Relaxed structures from a DFT study of Be on W's site in WSe2 (P63/mmc)

They can include metastable forms and reference structures, such as a clean host or a free molecule. Learned potentials proposed many of the starting structures, and made any amorphous part.

A periodic cell (BeSe36W17, charge -1, net moment 3 μB), relaxed in HSE06:
54
Lattice="9.9001 0 0 4.95 8.5737 0 0 0 13.1509" pbc="T T T"
Se 8.071 0.845 1.414
Se 4.882 0.932 1.623
Se 11.497 6.621 1.622
Se 1.611 0.935 1.746
Se 3.248 3.781 1.734
Se 6.608 3.842 1.663
Se 9.868 3.792 1.741
Se 4.981 6.654 1.663
Se 8.259 6.676 1.657
Be 9.625 1.75 2.59
W 6.542 1.883 3.219
W 13.153 7.576 3.218
W 4.94 4.752 3.318
W 9.909 7.627 3.316
W 3.348 1.854 3.375
W 8.246 4.833 3.352
W 11.531 4.829 3.375
W 6.655 7.577 3.352
Se 8.55 1.121 4.552
Se 6.617 3.775 4.931
Se 4.927 6.693 4.932
Se 1.725 0.907 4.997
Se 5.043 0.945 4.981
Se 3.291 3.805 4.983
Se 9.899 3.905 4.999
Se 8.288 6.692 5.015
Se 11.59 6.754 4.981
Se 3.303 1.905 8.195
Se 6.61 1.905 8.199
Se 9.903 1.906 8.198
Se 4.954 4.765 8.196
Se 8.257 4.764 8.195
Se 11.552 4.764 8.194
Se 6.604 7.625 8.196
Se 9.906 7.624 8.201
Se 13.206 7.629 8.2
W 1.659 0.959 9.849
W 4.959 0.962 9.85
W 3.308 3.816 9.848
W 6.61 3.818 9.848
W 9.91 3.817 9.85
W 4.961 6.674 9.848
W 8.257 6.673 9.848
W 11.562 6.672 9.849
W 8.261 0.96 9.857
Se 3.302 1.907 11.502
Se 6.601 1.912 11.501
Se 9.908 1.908 11.506
Se 4.953 4.763 11.5
Se 8.255 4.765 11.502
Se 11.555 4.763 11.502
Se 6.605 7.623 11.502
Se 9.905 7.622 11.498
Se 13.207 7.617 11.501

A periodic cell (BeSe36W17, charge +1, net moment 3 μB), relaxed in HSE06 with forces of up to 0.10 eV/Å left:
54
Lattice="9.9001 0 0 4.95 8.5737 0 0 0 13.1509" pbc="T T T"
Se 1.735 0.9 1.584
Se 5.001 0.944 1.635
Se 3.324 3.823 1.638
Se 9.899 3.916 1.585
Se 8.298 6.697 1.573
Se 11.57 6.724 1.634
Se 6.628 3.788 1.677
Se 4.94 6.705 1.677
Se 8.428 1.056 2.007
Be 10.402 2.184 2.987
W 3.35 1.892 3.267
W 4.96 4.768 3.312
W 11.561 4.811 3.262
W 8.223 4.874 3.281
W 6.68 7.541 3.276
W 9.898 7.621 3.304
W 6.512 1.899 3.378
W 13.148 7.544 3.382
Se 1.556 0.952 4.79
Se 9.848 3.733 4.794
Se 3.274 3.797 4.922
Se 4.884 0.932 5.006
Se 8.134 0.88 5.038
Se 6.625 3.835 4.968
Se 11.494 6.616 5.006
Se 4.985 6.676 4.969
Se 8.273 6.686 5.001
Se 3.299 1.906 8.205
Se 6.605 1.904 8.204
Se 9.905 1.908 8.207
Se 4.951 4.764 8.205
Se 8.257 4.763 8.205
Se 11.55 4.76 8.205
Se 6.603 7.626 8.207
Se 9.902 7.624 8.208
Se 13.203 7.625 8.203
W 1.657 0.961 9.86
W 4.958 0.962 9.854
W 8.26 0.959 9.854
W 3.307 3.816 9.854
W 6.61 3.816 9.852
W 9.908 3.816 9.859
W 4.957 6.676 9.853
W 8.257 6.674 9.854
W 11.56 6.674 9.852
Se 3.305 1.909 11.507
Se 6.605 1.906 11.505
Se 9.899 1.905 11.51
Se 4.953 4.765 11.502
Se 8.249 4.764 11.504
Se 11.555 4.767 11.505
Se 6.601 7.62 11.504
Se 9.906 7.624 11.5
Se 13.202 7.625 11.505

A periodic cell (BeSe36W17, charge +2), relaxed in DD-RSH-CAM:
54
Lattice="9.9001 0 0 4.95 8.5737 0 0 0 13.1509" pbc="T T T"
Se 8.047 0.823 1.408
Se 8.283 6.659 1.641
Se 1.661 0.872 1.717
Se 4.891 0.932 1.656
Se 6.611 3.838 1.681
Se 4.973 6.641 1.661
Se 11.487 6.608 1.658
Se 3.219 3.769 1.787
Se 9.851 3.805 1.793
Be 9.666 1.697 2.514
W 13.167 7.582 3.236
W 6.568 1.896 3.256
W 4.945 4.753 3.345
W 3.347 1.829 3.421
W 11.515 4.838 3.441
W 8.2 4.888 3.409
W 6.673 7.515 3.357
W 9.903 7.627 3.351
Se 8.562 1.13 4.574
Se 1.711 0.917 4.975
Se 5.061 0.953 5.008
Se 3.289 3.806 5.025
Se 6.62 3.772 4.985
Se 4.929 6.704 4.962
Se 11.603 6.782 5.016
Se 9.873 3.967 5.058
Se 8.274 6.728 5.104
Se 3.3 1.901 8.174
Se 6.609 1.9 8.178
Se 9.902 1.904 8.18
Se 4.953 4.766 8.174
Se 8.26 4.763 8.174
Se 11.545 4.762 8.172
Se 6.604 7.628 8.175
Se 9.904 7.625 8.182
Se 13.205 7.63 8.174
W 1.659 0.961 9.827
W 4.959 0.964 9.824
W 8.263 0.96 9.831
W 3.308 3.816 9.816
W 6.612 3.82 9.814
W 9.91 3.819 9.823
W 4.962 6.679 9.819
W 8.257 6.675 9.819
W 11.562 6.675 9.818
Se 3.301 1.91 11.478
Se 6.6 1.916 11.473
Se 9.904 1.909 11.484
Se 4.951 4.764 11.469
Se 8.251 4.766 11.476
Se 11.556 4.765 11.474
Se 6.604 7.622 11.477
Se 9.904 7.622 11.473
Se 13.204 7.616 11.472

A periodic cell (BeSe36W17, charge +1, net moment 1 μB), relaxed in DD-RSH-CAM:
54
Lattice="9.9001 0 0 4.95 8.5737 0 0 0 13.1509" pbc="T T T"
Se 8.055 0.83 1.391
Se 4.882 0.935 1.645
Se 4.973 6.635 1.643
Se 11.493 6.615 1.644
Se 8.272 6.679 1.614
Se 1.637 0.888 1.736
Se 6.6 3.839 1.653
Se 3.213 3.761 1.776
Se 9.843 3.828 1.751
Be 9.645 1.75 2.512
W 6.572 1.901 3.225
W 13.185 7.584 3.217
W 4.942 4.749 3.33
W 6.668 7.502 3.347
W 9.897 7.623 3.332
W 3.341 1.824 3.415
W 11.505 4.837 3.419
W 8.195 4.896 3.364
Se 8.591 1.142 4.536
Se 1.738 0.88 4.994
Se 5.07 0.948 4.986
Se 3.283 3.801 5.011
Se 6.628 3.771 4.957
Se 9.875 3.958 5.018
Se 4.929 6.697 4.953
Se 11.605 6.78 4.988
Se 8.283 6.708 5.086
Se 3.301 1.901 8.188
Se 6.609 1.902 8.192
Se 9.902 1.904 8.193
Se 4.952 4.763 8.188
Se 8.258 4.763 8.19
Se 11.549 4.762 8.187
Se 6.604 7.626 8.191
Se 9.906 7.625 8.195
Se 13.205 7.628 8.191
W 1.659 0.96 9.845
W 4.959 0.963 9.842
W 8.263 0.96 9.85
W 3.308 3.815 9.837
W 6.61 3.819 9.837
W 9.91 3.817 9.843
W 4.962 6.675 9.839
W 8.259 6.675 9.84
W 11.562 6.673 9.839
Se 3.303 1.909 11.497
Se 6.599 1.914 11.493
Se 9.906 1.909 11.503
Se 4.951 4.762 11.492
Se 8.252 4.765 11.495
Se 11.555 4.764 11.495
Se 6.604 7.621 11.496
Se 9.905 7.622 11.492
Se 13.206 7.614 11.493

A periodic cell (BeSe36W17, charge -1, net moment 1 μB), relaxed in DD-RSH-CAM:
54
Lattice="9.9001 0 0 4.95 8.5737 0 0 0 13.1509" pbc="T T T"
Se 8.105 0.864 1.415
Se 4.909 0.938 1.625
Se 6.568 3.845 1.639
Se 4.966 6.62 1.635
Se 11.511 6.643 1.62
Se 8.268 6.679 1.619
Se 1.64 0.899 1.732
Se 9.854 3.828 1.732
Se 3.185 3.748 1.773
Be 9.675 1.774 2.558
W 6.575 1.925 3.221
W 13.203 7.578 3.219
W 4.913 4.74 3.32
W 8.178 4.854 3.324
W 6.643 7.506 3.324
W 9.912 7.627 3.316
W 3.363 1.796 3.397
W 11.485 4.878 3.396
Se 8.604 1.151 4.545
Se 6.598 3.784 4.939
Se 4.926 6.676 4.94
Se 1.747 0.874 4.977
Se 5.085 0.944 4.982
Se 3.249 3.785 4.985
Se 9.883 3.936 4.979
Se 8.282 6.685 5.034
Se 11.608 6.792 4.987
Se 3.302 1.903 8.195
Se 6.609 1.905 8.201
Se 9.902 1.906 8.199
Se 4.951 4.762 8.197
Se 8.254 4.762 8.198
Se 11.55 4.764 8.194
Se 6.602 7.624 8.199
Se 9.906 7.625 8.202
Se 13.206 7.628 8.2
W 1.659 0.959 9.854
W 4.959 0.962 9.854
W 8.262 0.961 9.862
W 3.305 3.814 9.85
W 6.608 3.817 9.852
W 9.909 3.817 9.854
W 4.96 6.673 9.852
W 8.258 6.674 9.853
W 11.562 6.672 9.853
Se 3.302 1.906 11.51
Se 6.601 1.911 11.509
Se 9.908 1.908 11.515
Se 4.948 4.761 11.507
Se 8.253 4.764 11.509
Se 11.554 4.763 11.509
Se 6.603 7.622 11.51
Se 9.905 7.622 11.506
Se 13.206 7.616 11.508

A periodic cell (BeSe36W17, charge -2), relaxed in DD-RSH-CAM with forces of up to 0.10 eV/Å left:
54
Lattice="9.9001 0 0 4.95 8.5737 0 0 0 13.1509" pbc="T T T"
Se 8.282 6.69 1.544
Se 4.927 0.943 1.618
Se 3.328 3.83 1.627
Se 11.527 6.655 1.619
Se 1.643 0.933 1.688
Se 8.229 0.938 1.704
Se 6.638 3.791 1.661
Se 9.878 3.816 1.691
Se 4.951 6.71 1.662
W 3.348 1.93 3.284
W 6.529 1.859 3.294
Be 10.631 2.332 3.261
W 4.973 4.775 3.288
W 11.592 4.791 3.286
W 8.218 4.907 3.287
W 6.706 7.517 3.286
W 9.862 7.6 3.288
W 13.124 7.58 3.292
Se 1.634 0.933 4.871
Se 8.214 0.929 4.897
Se 3.325 3.828 4.945
Se 6.639 3.794 4.916
Se 9.878 3.804 4.873
Se 4.954 6.708 4.917
Se 4.918 0.941 4.959
Se 11.523 6.65 4.957
Se 8.283 6.688 5.03
Se 3.296 1.905 8.205
Se 6.602 1.9 8.201
Se 9.897 1.904 8.206
Se 4.95 4.764 8.212
Se 8.251 4.76 8.207
Se 11.547 4.76 8.205
Se 6.596 7.623 8.208
Se 9.9 7.623 8.214
Se 13.196 7.626 8.2
W 1.654 0.956 9.863
W 4.954 0.964 9.863
W 8.25 0.954 9.862
W 3.3 3.811 9.863
W 6.607 3.807 9.863
W 9.904 3.815 9.863
W 4.949 6.678 9.863
W 8.248 6.669 9.863
W 11.56 6.669 9.862
Se 3.296 1.904 11.521
Se 6.603 1.899 11.525
Se 9.897 1.903 11.519
Se 4.951 4.762 11.513
Se 8.25 4.759 11.517
Se 11.549 4.76 11.52
Se 6.598 7.624 11.519
Se 9.902 7.62 11.511
Se 13.197 7.625 11.524

A periodic cell (BeSe36W17, charge -3, net moment 1 μB), relaxed in DD-RSH-CAM:
54
Lattice="9.9001 0 0 4.95 8.5737 0 0 0 13.1509" pbc="T T T"
Se 11.53 6.685 1.528
Se 4.92 0.941 1.614
Se 8.188 0.908 1.556
Se 6.567 3.841 1.591
Se 9.912 3.878 1.571
Se 8.252 6.709 1.639
Se 3.273 3.759 1.686
Se 4.999 6.708 1.688
Se 1.492 1.035 1.94
Be 9.286 2.244 3.018
W 6.55 1.923 3.234
W 8.231 4.767 3.237
W 4.942 4.761 3.289
W 11.559 4.889 3.264
W 13.101 7.523 3.257
W 9.951 7.602 3.289
W 3.373 1.849 3.369
W 6.695 7.588 3.382
Se 8.382 0.966 4.741
Se 9.945 3.683 4.764
Se 3.272 3.814 4.932
Se 6.616 3.811 4.915
Se 4.945 6.679 4.934
Se 5.054 0.929 4.978
Se 8.339 6.586 4.957
Se 11.552 6.68 5.014
Se 1.806 0.851 5.102
Se 3.311 1.897 8.179
Se 6.616 1.897 8.184
Se 9.911 1.899 8.181
Se 4.96 4.756 8.185
Se 8.262 4.75 8.185
Se 11.557 4.753 8.182
Se 6.61 7.612 8.178
Se 9.911 7.616 8.189
Se 13.212 7.619 8.184
W 1.668 0.946 9.837
W 4.966 0.956 9.846
W 8.267 0.952 9.847
W 3.313 3.805 9.846
W 6.615 3.805 9.845
W 9.915 3.808 9.848
W 4.967 6.667 9.845
W 8.261 6.664 9.843
W 11.569 6.662 9.844
Se 3.305 1.894 11.507
Se 6.614 1.896 11.509
Se 9.917 1.895 11.506
Se 4.959 4.755 11.504
Se 8.259 4.755 11.506
Se 11.561 4.754 11.506
Se 6.612 7.619 11.506
Se 9.911 7.613 11.499
Se 13.212 7.616 11.505

A periodic cell (BeSe36W17, charge -4), relaxed in DD-RSH-CAM:
54
Lattice="9.9001 0 0 4.95 8.5737 0 0 0 13.1509" pbc="T T T"
Se 4.915 0.942 1.599
Se 8.203 0.916 1.568
Se 6.585 3.83 1.602
Se 9.915 3.882 1.577
Se 8.238 6.721 1.647
Se 11.541 6.693 1.554
Se 3.283 3.759 1.682
Se 5.001 6.675 1.67
Se 1.466 1.046 1.957
Be 9.292 2.256 3.032
W 6.538 1.9 3.238
W 8.251 4.787 3.243
W 4.952 4.748 3.291
W 11.56 4.871 3.264
W 13.152 7.522 3.261
W 9.935 7.62 3.29
W 3.372 1.839 3.362
W 6.648 7.577 3.376
Se 8.39 0.977 4.743
Se 9.943 3.704 4.777
Se 3.278 3.807 4.929
Se 6.632 3.804 4.908
Se 5.041 0.932 4.99
Se 4.944 6.647 4.95
Se 8.319 6.612 4.952
Se 11.562 6.688 4.99
Se 1.782 0.861 5.094
Se 3.309 1.896 8.171
Se 6.616 1.893 8.177
Se 9.913 1.901 8.181
Se 4.962 4.754 8.179
Se 8.259 4.752 8.181
Se 11.558 4.754 8.177
Se 6.609 7.609 8.169
Se 9.911 7.615 8.185
Se 13.21 7.621 8.178
W 1.673 0.938 9.834
W 4.966 0.959 9.842
W 8.265 0.954 9.846
W 3.313 3.804 9.842
W 6.615 3.797 9.843
W 9.914 3.815 9.847
W 4.967 6.668 9.844
W 8.256 6.665 9.842
W 11.571 6.66 9.842
Se 3.305 1.894 11.508
Se 6.612 1.893 11.514
Se 9.919 1.897 11.504
Se 4.961 4.754 11.504
Se 8.255 4.756 11.507
Se 11.563 4.754 11.505
Se 6.61 7.617 11.509
Se 9.913 7.615 11.499
Se 13.211 7.618 11.504

A periodic cell (BeSe36W17, charge -2, net moment 2 μB), relaxed in DD-RSH-CAM:
54
Lattice="9.9001 0 0 4.95 8.5737 0 0 0 13.1509" pbc="T T T"
Se 4.945 0.943 1.607
Se 3.322 3.823 1.627
Se 8.274 6.686 1.596
Se 11.533 6.666 1.608
Se 8.233 0.937 1.684
Se 1.631 0.959 1.669
Se 6.633 3.79 1.666
Se 9.896 3.795 1.67
Se 4.951 6.698 1.66
W 6.537 1.845 3.302
W 3.352 1.915 3.283
Be 10.63 2.332 3.259
W 4.955 4.762 3.288
W 8.259 4.839 3.286
W 11.586 4.801 3.284
W 6.665 7.588 3.284
W 9.895 7.62 3.288
W 13.121 7.594 3.29
Se 8.203 0.929 4.936
Se 1.609 0.964 4.88
Se 3.317 3.821 4.943
Se 6.632 3.8 4.919
Se 9.895 3.78 4.885
Se 4.952 6.699 4.915
Se 4.924 0.939 4.973
Se 8.272 6.684 4.976
Se 11.532 6.661 4.968
Se 3.296 1.904 8.204
Se 6.601 1.901 8.199
Se 9.897 1.904 8.203
Se 4.95 4.764 8.208
Se 8.251 4.76 8.204
Se 11.547 4.76 8.204
Se 6.597 7.622 8.205
Se 9.899 7.622 8.21
Se 13.198 7.625 8.199
W 1.653 0.956 9.863
W 4.955 0.962 9.863
W 8.251 0.954 9.862
W 3.301 3.813 9.863
W 6.606 3.809 9.862
W 9.903 3.814 9.864
W 4.951 6.677 9.863
W 8.25 6.67 9.863
W 11.559 6.67 9.862
Se 3.296 1.904 11.522
Se 6.603 1.9 11.526
Se 9.897 1.903 11.522
Se 4.951 4.762 11.517
Se 8.249 4.759 11.521
Se 11.548 4.76 11.521
Se 6.598 7.623 11.522
Se 9.9 7.62 11.515
Se 13.197 7.624 11.526

A periodic cell (BeSe36W17, net moment 2 μB), relaxed in DD-RSH-CAM:
54
Lattice="9.9001 0 0 4.95 8.5737 0 0 0 13.1509" pbc="T T T"
Se 8.079 0.848 1.402
Se 4.896 0.937 1.642
Se 6.579 3.845 1.649
Se 4.968 6.627 1.646
Se 11.505 6.631 1.637
Se 1.631 0.906 1.727
Se 9.858 3.815 1.734
Se 8.265 6.675 1.651
Se 3.201 3.756 1.77
Be 9.65 1.754 2.548
W 6.577 1.912 3.227
W 13.191 7.588 3.225
W 4.919 4.74 3.329
W 8.215 4.832 3.346
W 6.64 7.549 3.339
W 9.918 7.63 3.329
W 3.342 1.818 3.408
W 11.496 4.847 3.408
Se 8.608 1.154 4.552
Se 4.927 6.681 4.948
Se 1.731 0.889 4.991
Se 5.078 0.949 4.985
Se 3.268 3.794 5.008
Se 6.605 3.78 4.95
Se 9.886 3.928 5.002
Se 8.277 6.689 5.035
Se 11.609 6.784 4.992
Se 3.302 1.902 8.187
Se 6.61 1.904 8.192
Se 9.902 1.905 8.193
Se 4.953 4.763 8.188
Se 8.257 4.763 8.189
Se 11.549 4.764 8.187
Se 6.604 7.625 8.19
Se 9.906 7.624 8.193
Se 13.206 7.629 8.192
W 1.659 0.959 9.846
W 4.959 0.962 9.844
W 3.306 3.815 9.84
W 6.609 3.818 9.842
W 9.909 3.817 9.846
W 4.96 6.674 9.842
W 8.258 6.674 9.843
W 11.562 6.673 9.843
W 8.261 0.96 9.853
Se 3.303 1.908 11.5
Se 6.6 1.913 11.498
Se 9.907 1.908 11.506
Se 4.95 4.762 11.496
Se 8.253 4.765 11.499
Se 11.555 4.763 11.499
Se 6.604 7.621 11.5
Se 9.905 7.622 11.496
Se 13.206 7.615 11.498

A periodic cell (BeSe36W17), relaxed in DD-RSH-CAM:
54
Lattice="9.9001 0 0 4.95 8.5737 0 0 0 13.1509" pbc="T T T"
Se 8.083 0.85 1.403
Se 4.893 0.936 1.637
Se 6.582 3.842 1.64
Se 4.969 6.626 1.635
Se 11.504 6.629 1.638
Se 8.273 6.684 1.598
Se 1.639 0.888 1.736
Se 9.842 3.836 1.739
Se 3.194 3.751 1.775
Be 9.657 1.764 2.536
W 6.575 1.916 3.218
W 13.202 7.585 3.215
W 4.928 4.745 3.323
W 8.173 4.89 3.335
W 6.664 7.487 3.33
W 9.899 7.623 3.321
W 3.348 1.81 3.407
W 11.492 4.85 3.409
Se 8.603 1.151 4.532
Se 6.615 3.778 4.946
Se 4.93 6.687 4.946
Se 1.75 0.864 4.986
Se 5.078 0.945 4.978
Se 3.264 3.791 4.998
Se 9.874 3.957 4.998
Se 11.607 6.785 4.976
Se 8.287 6.696 5.07
Se 3.302 1.903 8.193
Se 6.61 1.904 8.199
Se 9.902 1.906 8.199
Se 4.951 4.763 8.195
Se 8.256 4.762 8.197
Se 11.55 4.764 8.193
Se 6.603 7.625 8.198
Se 9.907 7.625 8.2
Se 13.205 7.629 8.198
W 4.958 0.962 9.85
W 3.306 3.814 9.847
W 6.608 3.818 9.848
W 4.96 6.673 9.848
W 8.258 6.674 9.849
W 11.562 6.672 9.849
W 1.659 0.959 9.852
W 8.262 0.96 9.858
W 9.909 3.817 9.852
Se 3.303 1.907 11.506
Se 6.6 1.912 11.503
Se 9.907 1.908 11.511
Se 4.95 4.761 11.501
Se 8.253 4.764 11.503
Se 11.555 4.763 11.505
Se 6.604 7.621 11.505
Se 9.906 7.622 11.501
Se 13.206 7.615 11.502

A periodic cell (BeSe36W17, charge -1, net moment 3 μB), relaxed in DD-RSH-CAM:
54
Lattice="9.9001 0 0 4.95 8.5737 0 0 0 13.1509" pbc="T T T"
Se 8.071 0.845 1.409
Se 4.882 0.933 1.62
Se 11.497 6.621 1.62
Se 1.611 0.935 1.742
Se 3.248 3.781 1.73
Se 6.609 3.843 1.658
Se 9.868 3.791 1.736
Se 4.982 6.654 1.658
Se 8.259 6.676 1.654
Be 9.624 1.75 2.588
W 6.544 1.885 3.219
W 13.155 7.576 3.218
W 4.94 4.752 3.319
W 9.909 7.627 3.317
W 3.347 1.855 3.376
W 8.245 4.832 3.353
W 11.531 4.827 3.375
W 6.654 7.577 3.353
Se 8.553 1.123 4.556
Se 6.617 3.775 4.937
Se 4.927 6.692 4.937
Se 1.722 0.907 5.002
Se 5.043 0.946 4.985
Se 3.292 3.806 4.988
Se 9.898 3.903 5.004
Se 8.288 6.692 5.02
Se 11.591 6.754 4.985
Se 3.303 1.905 8.191
Se 6.61 1.904 8.195
Se 9.902 1.906 8.194
Se 4.954 4.765 8.192
Se 8.257 4.763 8.191
Se 11.552 4.764 8.19
Se 6.604 7.625 8.192
Se 9.906 7.624 8.197
Se 13.206 7.629 8.195
W 1.659 0.959 9.849
W 4.958 0.962 9.849
W 3.308 3.816 9.848
W 6.61 3.818 9.847
W 9.91 3.817 9.85
W 4.961 6.674 9.848
W 8.257 6.673 9.848
W 11.562 6.672 9.848
W 8.261 0.96 9.857
Se 3.302 1.907 11.506
Se 6.601 1.912 11.504
Se 9.908 1.908 11.511
Se 4.953 4.763 11.503
Se 8.254 4.764 11.506
Se 11.555 4.763 11.506
Se 6.605 7.623 11.506
Se 9.904 7.621 11.502
Se 13.206 7.616 11.504

A periodic cell (BeSe36W17, charge +1, net moment 1 μB), relaxed in DD-RSH-CAM:
54
Lattice="9.9001 0 0 4.95 8.5737 0 0 0 13.1509" pbc="T T T"
Se 1.734 0.899 1.579
Se 5.002 0.945 1.632
Se 3.326 3.824 1.633
Se 9.898 3.915 1.58
Se 8.299 6.697 1.571
Se 11.572 6.724 1.632
Se 6.627 3.788 1.671
Se 4.939 6.704 1.672
Se 8.43 1.058 2.001
Be 10.404 2.184 2.985
W 3.349 1.894 3.267
W 4.96 4.768 3.313
W 11.562 4.808 3.262
W 8.221 4.871 3.281
W 6.676 7.54 3.276
W 9.899 7.622 3.304
W 6.515 1.901 3.379
W 13.153 7.546 3.385
Se 1.554 0.953 4.793
Se 9.847 3.73 4.797
Se 3.274 3.798 4.927
Se 4.885 0.933 5.009
Se 8.135 0.88 5.045
Se 6.625 3.836 4.975
Se 11.494 6.615 5.009
Se 4.986 6.676 4.976
Se 8.272 6.686 5.004
Se 3.298 1.906 8.201
Se 6.605 1.904 8.2
Se 9.905 1.908 8.203
Se 4.951 4.763 8.201
Se 8.257 4.763 8.201
Se 11.549 4.76 8.201
Se 6.602 7.626 8.203
Se 9.902 7.623 8.204
Se 13.203 7.625 8.199
W 1.656 0.961 9.86
W 4.958 0.963 9.853
W 8.26 0.959 9.854
W 3.307 3.816 9.854
W 6.61 3.816 9.852
W 9.908 3.816 9.859
W 4.957 6.676 9.853
W 8.257 6.674 9.854
W 11.561 6.674 9.852
Se 3.304 1.909 11.511
Se 6.605 1.906 11.509
Se 9.899 1.905 11.514
Se 4.953 4.765 11.506
Se 8.249 4.764 11.508
Se 11.555 4.767 11.509
Se 6.601 7.62 11.508
Se 9.905 7.623 11.504
Se 13.201 7.625 11.508

A periodic cell (BeSe36W17, charge -1, net moment 1 μB), relaxed in HSE06 with forces of up to 0.17 eV/Å left:
54
Lattice="9.9001 0 0 4.95 8.5737 0 0 0 13.1509" pbc="T T T"
Se 1.805 0.849 1.431
Se 4.994 0.937 1.617
Se 3.327 3.842 1.642
Se 4.937 6.629 1.643
Se 8.303 6.631 1.616
Se 11.535 6.678 1.622
Se 9.939 3.818 1.736
Se 8.263 0.91 1.752
Se 6.708 3.758 1.764
Be 10.142 1.77 2.571
W 3.339 1.923 3.22
W 6.62 7.568 3.212
W 4.964 4.74 3.321
W 11.608 4.84 3.325
W 13.142 7.519 3.33
W 9.886 7.635 3.306
W 6.509 1.816 3.392
W 8.294 4.867 3.391
Se 1.317 1.136 4.54
Se 3.298 3.779 4.941
Se 4.984 6.682 4.934
Se 4.823 0.94 4.987
Se 8.151 0.897 4.97
Se 6.645 3.796 4.986
Se 9.899 3.937 4.977
Se 11.521 6.679 5.018
Se 8.206 6.788 4.984
Se 3.286 1.906 8.204
Se 6.593 1.902 8.198
Se 9.893 1.906 8.202
Se 4.944 4.764 8.201
Se 8.245 4.765 8.198
Se 11.541 4.763 8.201
Se 6.589 7.629 8.204
Se 9.891 7.625 8.204
Se 13.193 7.624 8.2
W 1.649 0.961 9.862
W 4.952 0.962 9.853
W 8.251 0.958 9.854
W 3.301 3.818 9.853
W 6.604 3.814 9.851
W 9.901 3.817 9.854
W 4.951 6.674 9.853
W 8.25 6.673 9.853
W 11.553 6.673 9.852
Se 3.296 1.911 11.507
Se 6.594 1.906 11.507
Se 9.888 1.908 11.511
Se 4.947 4.761 11.505
Se 8.241 4.762 11.506
Se 11.542 4.764 11.507
Se 6.591 7.616 11.505
Se 9.893 7.622 11.504
Se 13.192 7.622 11.507

A periodic cell (BeSe36W17, charge -1, net moment 1 μB), relaxed in DD-RSH-CAM with forces of up to 0.18 eV/Å left:
54
Lattice="9.9001 0 0 4.95 8.5737 0 0 0 13.1509" pbc="T T T"
Se 1.806 0.847 1.427
Se 4.996 0.937 1.615
Se 3.325 3.841 1.641
Se 4.937 6.629 1.64
Se 8.304 6.63 1.615
Se 11.536 6.679 1.618
Se 8.264 0.911 1.749
Se 9.939 3.818 1.733
Se 6.706 3.76 1.759
Be 10.144 1.77 2.57
W 3.339 1.921 3.22
W 6.619 7.568 3.212
W 4.964 4.74 3.321
W 11.606 4.843 3.325
W 13.143 7.519 3.329
W 9.888 7.633 3.306
W 6.511 1.821 3.391
W 8.29 4.862 3.391
Se 1.316 1.139 4.545
Se 3.296 3.778 4.943
Se 4.984 6.682 4.937
Se 4.826 0.94 4.989
Se 8.156 0.898 4.974
Se 6.643 3.797 4.99
Se 9.9 3.936 4.982
Se 11.521 6.679 5.022
Se 8.207 6.786 4.986
Se 3.285 1.905 8.202
Se 6.593 1.902 8.195
Se 9.892 1.906 8.2
Se 4.944 4.763 8.198
Se 8.245 4.764 8.195
Se 11.54 4.762 8.198
Se 6.588 7.629 8.202
Se 9.89 7.625 8.201
Se 13.192 7.624 8.197
W 1.649 0.961 9.862
W 4.952 0.962 9.853
W 8.251 0.959 9.854
W 3.301 3.818 9.853
W 6.604 3.814 9.85
W 9.901 3.817 9.854
W 4.951 6.674 9.853
W 8.249 6.673 9.852
W 11.553 6.673 9.852
Se 3.296 1.911 11.509
Se 6.594 1.905 11.51
Se 9.887 1.908 11.514
Se 4.946 4.761 11.507
Se 8.241 4.762 11.508
Se 11.542 4.764 11.51
Se 6.59 7.616 11.508
Se 9.892 7.621 11.506
Se 13.191 7.622 11.51

A periodic cell (BeSe36W17, charge -3, atomic moments summing to 0.8 μB), relaxed in r2SCAN+rVV10 with forces of up to 0.14 eV/Å left:
54
Lattice="9.9001 0 0 4.95 8.5737 0 0 0 13.1509" pbc="T T T"
Se 8.273 6.687 1.533
Se 1.698 0.908 1.559
Se 4.986 0.944 1.605
Se 3.325 3.826 1.584
Se 9.885 3.879 1.564
Se 11.558 6.711 1.621
Se 6.621 3.762 1.667
Se 4.913 6.696 1.662
Se 8.409 1.044 1.947
Be 10.513 2.253 3.036
W 3.337 1.907 3.239
W 11.565 4.783 3.241
W 4.94 4.755 3.286
W 8.226 4.878 3.253
W 6.672 7.527 3.251
W 9.849 7.604 3.284
W 6.518 1.852 3.366
W 13.129 7.572 3.374
Se 1.529 0.966 4.761
Se 9.854 3.712 4.781
Se 3.282 3.8 4.928
Se 6.623 3.814 4.933
Se 4.964 6.668 4.944
Se 4.857 0.932 4.986
Se 11.48 6.601 4.975
Se 8.25 6.678 4.997
Se 8.104 0.86 5.108
Se 3.28 1.897 8.174
Se 6.587 1.895 8.169
Se 9.886 1.899 8.175
Se 4.936 4.755 8.179
Se 8.239 4.751 8.176
Se 11.533 4.751 8.176
Se 6.583 7.616 8.178
Se 9.885 7.615 8.181
Se 13.185 7.615 8.168
W 1.644 0.95 9.847
W 8.241 0.947 9.839
W 4.941 0.957 9.843
W 3.291 3.803 9.845
W 6.593 3.801 9.846
W 9.892 3.808 9.849
W 4.938 6.668 9.846
W 8.24 6.661 9.845
W 11.549 6.665 9.842
Se 3.285 1.897 11.517
Se 6.591 1.892 11.518
Se 9.882 1.895 11.515
Se 4.938 4.755 11.513
Se 8.234 4.752 11.512
Se 11.538 4.756 11.514
Se 6.584 7.614 11.513
Se 9.888 7.614 11.506
Se 13.184 7.62 11.516
